We ran DFT-PBEsol on the rubidium cesium scandium fluoride Rb2CsScF6 (I4/m, #87) ((110)-plane biaxial strain: -1.2%) and found that its electron effective mass m* is 0.51 m_0.
When HfZn2Ge (P4/mmm) is calculated with PET-OMat-S (machine-learned potential), the bulk modulus K is 94 GPa.
We ran DFT-PBEsol on the Sr-Ca-Au-Hg compound Sr3Ca3Au2Hg2 (Amm2, #38) ((001)-plane biaxial strain: +2%) (remark: doubtful) and found that its DOS within ~0.2 eV of E_F is 0.580 states/eV per atom.
When Ba2NbTiO6 (P4/mmm) (+4.5% shear strain between [100] and [001]) is calculated with DFT-PBEsol, the lowest zone-centre optic mode frequency (negative when imaginary) is 92.17 cm-1.
When the Au-Cu-Sn compound AuCuSn2 (P-3m1, #164) (-1.2% [0001] uniaxial strain) is calculated with DFT-PBE, the V/N is 21.6 Å³ per atom.
We ran DFT-r2SCAN on InHf2C MAX phase and found that its formation enthalpy is -0.85 eV atom⁻¹.
When ZnBa2TeO6 (Fm-3m, #225) is calculated with DFT-PBEsol, the lattice constant a is 8.142 angstrom, the theoretical density is 6.935 g/cm^3 and the average distance from each atom to its closest neighbor is 2.154 angstrom.
We ran DFT-PBEsol on GeO2 (P6_3/mmc, #194) and found that its V/N is 21.5 Å³ per atom. In experiments on GeO2 (P42/mnm), the volume is 9.20 Å³/atom (diffraction).
When Pb2ZrGeO6 (Pmm2) is calculated with PBE+D3(BJ), the electron effective mass m* is 0.76 m_0.
We ran DFT-PBEsol on the Ti-Mo-Ru compound TiMoRu2 (P4/mmm, #123) and found that its V/N is 14.3 Å³ per atom.
We ran SevenNet-0 (machine-learned potential) on the magnesium zinc oxide MgZn2O3 (F222, #22) and found that its V/N is 12.4 Å³ per atom.
We ran PBE+U on Cr2K2Sb2O7 (C2/m, #12) and found that its lattice constant a is 9.988 angstrom, its unit-cell parameter b is 6.268 angstrom, its unit-cell edge length c is 8.218 angstrom and its angle β between the conventional lattice vectors a and c is 91.00 degrees.
When CsI (Fm-3m) (+1% biaxial strain in the (111) plane) is calculated with DFT-PBEsol, the ε_s is 5.6. Measurements on unstrained CsI (Pm-3m) find a static permittivity of 6.59.
When the platinum palladium silicide PtPdSi2 (Pmn2_1, #31) ((001)-plane biaxial strain: -2%) is calculated with DFT (LDA), the DOS within ~0.2 eV of E_F is 0.242 states/eV per atom, the energy relative to the unstrained structure is 10.28 meV atom⁻¹ and the average in-plane stress (σ_xx + σ_yy)/2 (tensile > 0) is -5.746 GPa.
When PtSnS2Se2 (P2/m, #10) is calculated with DFT-HSE06, the calculated bandgap energy is 0.82 eV.
When the gold scandium chloride AuScCl4 (C2/m, #12) is calculated with PBE+D3(BJ) (remark: without LO-TO splitting), the highest-frequency Γ mode without LO–TO splitting is 313 cm-1.